r²SCAN+U gives orthorhombic Cs₂AgNiF₆ (Cmmm, #65) a net magnetization of 0.00 μ_B/atom. r²SCAN+rVV10 gives orthorhombic AlSeCl (Pnma, #62) a volume of 25.7 Å³ per atom. PBE predicts that hexagonal CaNi₂Zn₃ (P6/mmm, #191) has a rigidity modulus of 42.7 GPa and a tensile modulus of 110 GPa. r2SCAN predicts that cubic CrPtSb (F4̄3m, #216) has a B0 of 122 GPa. PBEsol, Reuss's bound at 300 K gives cubic Ba₃AsI₃ (I4₁32, #214) a Reuss-averaged bulk modulus at 300 K (PBEsol) of 14 GPa. G0W0@r²SCAN (with r²SCAN's spin-orbit coupling added) predicts that orthorhombic TlW₆Br₉Cl₄ (Imm2, #44) has a calculated minimum direct band gap (G0W0+SOC) of 3.14 eV and a calculated G0W0+SOC direct–fundamental gap difference of 0.07 eV. r2SCAN predicts that monoclinic Pd₂BeSi (P2₁, #4) (no spin) has a rigidity modulus of 73 GPa and a tensile modulus of 193 GPa. optB86b-vdW gives rhombohedral Ag₂PtCl₆ (silver hexachloroplatinate(IV)) (R3̄, #148) a formation energy per atom of -0.64 eV/atom. Measurements on Ag2PtCl6 (Fm-3m) find a formation enthalpy of -527 kJ/mol (single crystal, 298 K). r²SCAN+U+rVV10 gives tetragonal ZnMnI₄ (P4̄2c, #112) a calculated density of 4.65 g/cc. r2SCAN gives rhombohedral KTlO₂ (R3̄m, #166) an energy cost of O₂ loss of 2.74 eV per molecule and a mass of O₂ liberated in step 1 per unit mass of starting material of 5.8 %. r2SCAN predicts that berlinite (aluminum orthophosphate) (P3₁21, #152) has a calculated density of 2.62 g/cc, an energy above the convex hull of competing phases of -81 meV per atom and a cohesive energy of 5.90 eV/atom. Measurements on AlPO4 (P3121) find a density of 2.566 g/cm³ (trigonal, 293 K). r²SCAN+rVV10 predicts that orthorhombic ordered Ta₁.₅Nb₀.₅Te (Pmma, #51) has a volume of 21.5 Å³ per atom. r2SCAN predicts that hexagonal Zr₂Ti (P6̄2m, #189) has a net magnetization of 0.00 μ_B/atom. r²SCAN+U gives KLiNi2O4 (C2/m) (species: H2O) an energy released on H₂O uptake of 1.66 eV per molecule and a first-step H₂O uptake by mass of 3.2 %. r2SCAN predicts that triclinic Gd₃CuO₆ (P1̄, #2) (remark: the crystal is unstable) has an energy cost of O₂ loss of 1.00 eV per molecule. HSE06 gives orthorhombic Na₂B₃O (Cmmm, #65) a calculated direct gap Eg^dir of 0.50 eV. r2SCAN gives rhombohedral TiCr₂ (R3̄m, #166) a calculated density of 6.35 g/cc, an energy above the convex hull of competing phases of 95 meV per atom, a cohesive energy of 3.79 eV/atom and an electronic density of states at the Fermi level N(EF) of 0.53 per eV per atom. HSE06 predicts that Lu2HgSe4 (P2/m) has a calculated Eg of 1.36 eV. PBEsol predicts that monoclinic Ta₄V₂N₃ (C2/m, #12) (remark: metallic, and in good metals electrons carry most of the heat) has a Debye sound velocity of 3.69 km s⁻¹, a maximum speed of sound in any direction of 6.73 km s⁻¹, a lowest elastic wave velocity along any direction of 2.65 km s⁻¹, a characteristic acoustic impedance of the polycrystalline material of 80.1 MRayl and a minimum lattice thermal conductivity at 300 K (Cahill model) of 1.14 W m⁻¹ K⁻¹. r²SCAN+rVV10 predicts that monoclinic Tl₂CuAu₃Se₃ (P2/c, #13) has a volume of 24.0 Å³ per atom. r2SCAN gives cubic TiBe₂ (titanium diberyllide) (Fd3̄m, #227) a net magnetization of 0.42 μ_B/atom. r2SCAN predicts that rhombohedral Gd₂Co₃Ga (R3̄m, #166) has a largest local moment of 7.32 Bohr magnetons, a magnetization of 1.20 T and an abs(P(EF)) of 44 %. HSE06 predicts that orthorhombic NaCuZrS₃ (Cmcm, #63) has a calculated Eg of 1.38 eV. Measurements on NaCuZrS3 (Cmcm) find a band gap of 1.4 eV (powder, diffuse reflectance). r2SCAN gives tetragonal ZrSiSb (P4/nmm, #129) a volume of 20.4 Å³ per atom. r2SCAN predicts that rhombohedral VTc(SO₄)₃ (R3, #146) has a calculated density of 3.25 g/cc, an energy above the convex hull of competing phases of 16 meV per atom, a cohesive energy of 4.74 eV/atom and an electronic density of states at the Fermi level N(EF) of 0.27 per eV per atom. r2SCAN gives K7Cu2F11 (Amm2) a largest local moment of 0.72 Bohr magnetons, a magnetization of 0.00 T and a magnetic energy difference ΔE = E_other − EFM (lowest-energy other order) of -45 meV per magnetic atom. r2SCAN gives Hf2Ru3Si (P63/mmc) a net magnetization of 0.00 μ_B/atom. r²SCAN+rVV10 gives monoclinic TaNCl₂ (P2₁/m, #11) a calculated Eg of 2.46 eV. r²SCAN+rVV10 gives orthorhombic FeGaN₂ (Pna2₁, #33) a calculated density of 5.65 g/cc and a cohesive energy of 4.77 eV/atom. r²SCANh predicts that La2MgTiO6 (P21/c) has a volume of 12.1 Å³ per atom. Measurements on it find a volume of 12.10 Å³/atom (diffraction). r2SCAN gives hexagonal Li₃PO₄ (lithium orthophosphate) (P6₃mc, #186) a volume of 9.6 Å³ per atom. Measurements on Li3PO4 (Pnma) find a volume of 9.89 Å³/atom (diffraction). r2SCAN predicts that monoclinic Ag₄Cl₅F₃ (Pm, #6) has a calculated density of 4.35 g/cc, an energy above the convex hull of competing phases of 34 meV per atom, a cohesive energy of 2.51 eV/atom and an electronic density of states at the Fermi level N(EF) of 0.34 per eV per atom.